Calculated properties

Eu<sub>2</sub>Ta<sub>2</sub>O<sub>7</sub> (europium tantalum oxide) in Cmcm by r2SCAN meta-GGA -> volume per atom 13.8 A^3/atom; vs experiment: volume 13.88 Å³/atom (diffraction)
intermetallic Mg<sub>9</sub>Sn<sub>5</sub> in R-3 by r2SCAN meta-GGA -> volume per atom 24.0 A^3/atom
O4 Pb1 Se1 in I4<sub>1</sub>/a by r2SCAN meta-GGA -> volume per atom 14.4 A^3/atom; vs experiment: O4 Pb1 Se1 (Pnma): volume 14.37 Å³/atom (diffraction)
Sr2LuUO6 in Fm-3m by r2SCAN+U -> volume per atom 15.7 A^3/atom
Gd2AgHg in Fm-3m by r2SCAN meta-GGA -> volume per atom 25.3 A^3/atom
LaZr in Pbcm by r2SCAN meta-GGA -> volume per atom 30.8 A^3/atom
Tl2Hg3F8 in C2/m by r2SCAN meta-GGA -> volume per atom 20.0 A^3/atom
Pb2TiGeO6 in P4mm by r2SCAN meta-GGA -> volume per atom 13.1 A^3/atom
B1 S2 Se3 Y6 in C2/m by r2SCAN meta-GGA -> volume per atom 22.4 A^3/atom
intermetallic Y<sub>2</sub>RuIr in Fm-3m by r2SCAN meta-GGA -> volume per atom 19.7 A^3/atom
CdTeO3 in P21/c by r2SCAN meta-GGA -> volume per atom 15.2 A^3/atom; vs experiment: CdTeO3 (Pnma): volume 14.95 Å³/atom (293 K, diffraction)
ordered Rb<sub>0.125</sub>Li<sub>0.875</sub>Ge in P6<sub>3</sub>mc by r2SCAN meta-GGA -> volume per atom 20.9 A^3/atom; vs experiment: volume 21.55 Å³/atom (diffraction)
Na<sub>2</sub>CuNiF<sub>6</sub> (sodium copper nickel fluoride) in P2<sub>1</sub>/c by r2SCAN+U -> volume per atom 11.5 A^3/atom
K2Pd2US4 in C2/m, No. 12 by r2SCAN meta-GGA -> volume per atom 22.9 A^3/atom
intermetallic Sc<sub>3</sub>NiIr in Pmmn by r2SCAN meta-GGA -> volume per atom 18.4 A^3/atom
intermetallic Cr<sub>3</sub>Ir<sub>5</sub> in I4/mmm by r2SCAN meta-GGA -> volume per atom 13.7 A^3/atom
C6H4Cl3CsN2O3 in P21/m by r2SCAN+rVV10 -> volume per atom 13.8 A^3/atom; vs experiment: volume 14.36 Å³/atom (200 K, diffraction)
FeInGaF6 in C2 by r2SCAN+U -> volume per atom 16.3 A^3/atom
Na<sub>2</sub>PdCl<sub>5</sub> (sodium palladium chloride) in Cmcm by r2SCAN+rVV10 -> volume per atom 25.0 A^3/atom
Sc2Pt4GaAl in Amm2 by r2SCAN meta-GGA -> volume per atom 16.5 A^3/atom
Zr2NiAs in P21/m by r2SCAN meta-GGA -> volume per atom 17.6 A^3/atom
intermetallic YRh<sub>3</sub>Sn<sub>2</sub> in P6/mmm by r2SCAN meta-GGA -> volume per atom 19.3 A^3/atom
Am<sub>2</sub>Nb<sub>2</sub>O<sub>7</sub> (americium niobium oxide) in Cmc2<sub>1</sub> by r2SCAN meta-GGA -> volume per atom 13.7 A^3/atom
Ag<sub>2</sub>WSe<sub>4</sub> (silver tungsten selenide) in I-42m by r2SCAN+rVV10 -> volume per atom 26.6 A^3/atom
Ra2Sr2Sb2O in I4/mmm by r2SCAN+rVV10 -> volume per atom 34.2 A^3/atom
Sr<sub>3</sub>Pd<sub>3</sub>Si<sub>2</sub> (strontium palladium silicide) in Pnma by r2SCAN meta-GGA -> volume per atom 23.3 A^3/atom
intermetallic Mg<sub>4</sub>Ag<sub>2</sub>In<sub>5</sub> in P2/m by r2SCAN meta-GGA -> volume per atom 21.8 A^3/atom
ordered Mg<sub>0.5</sub>Hg<sub>0.5</sub>S in Pna2<sub>1</sub> by r2SCAN meta-GGA -> volume per atom 24.3 A^3/atom
intermetallic MnAgAu<sub>2</sub> in I-4m2 by r2SCAN meta-GGA -> volume per atom 16.9 A^3/atom
intermetallic PtAu in Cmmm by r2SCAN meta-GGA -> volume per atom 16.5 A^3/atom
PdF2-type NiF<sub>2</sub> in Pa-3 by r2SCAN+U -> volume per atom 10.1 A^3/atom; vs experiment: NiF2 (P42/mnm): volume 11.12 Å³/atom (diffraction)
intermetallic Nb<sub>6</sub>WPt in I4/mmm by r2SCAN meta-GGA -> volume per atom 17.4 A^3/atom